- orthorhombic Hf$_{2}$Ta$_{2}$CN$_{3}$ (space group #47): AM05 average volume per atom 11.0 Å^3/atom
- rhombohedral CsRbS (space group #166): DFT-LDA average volume per atom 37.8 Å^3/atom
- trigonal GaB$_{2}$NAs$_{2}$ (space group #156): PET-OMAD-S (machine-learned potential) average volume per atom 13.0 Å^3/atom
- monoclinic ordered SnSe$_{0.6}$Te$_{0.4}$ (space group #12): GGA-PBEsol average volume per atom 28.1 Å^3/atom
- Ga2Al5P4Sb3 (space group R3m), +3% biaxial strain in the (11-20) plane: HSE average volume per atom 25.1 Å^3/atom
- IrCuAl2 (space group Cmme): vdW-DF3-opt1 average volume per atom 13.3 Å^3/atom
- orthorhombic TaPd$_{5}$ (space group #65), (010)-plane biaxial strain: +0.8%: GAM average volume per atom 16.0 Å^3/atom
- hexagonal LiVTe$_{2}$ (space group #194): MS2 average volume per atom 21.0 Å^3/atom
- monoclinic RbNaI$_{2}$O$_{6}$ (space group #6): HSE average volume per atom 19.2 Å^3/atom
- hexagonal CsCuTe (space group #194): PET-OMat-S+D3(BJ) (machine-learned potential) average volume per atom 32.5 Å^3/atom
- cubic ZrRhCo$_{4}$ (space group #216): GGA-PBEsol average volume per atom 12.5 Å^3/atom
- cubic cuprous oxide (Cu$_{2}$O) (space group #225): HSE average volume per atom 11.2 Å^3/atom; vs experimental value: Cu2O (Pn-3m): volume 12.97 Å³/atom (diffraction)
- orthorhombic Nb$_{8}$Al (space group #69): HSE average volume per atom 17.6 Å^3/atom
- monoclinic Zn$_{3}$SbI$_{3}$ (space group #6): GGA-PBEsol average volume per atom 33.1 Å^3/atom
- orthorhombic Mn$_{2}$InB$_{2}$ (space group #65): PET-OMat-S (machine-learned potential) average volume per atom 10.6 Å^3/atom
- orthorhombic potassium tantalate (KTaO$_{3}$) (space group #65): r²SCAN average volume per atom 13.4 Å^3/atom; vs experimental value: KTaO3 (Pm-3m): volume 12.69 Å³/atom (298 K, diffraction)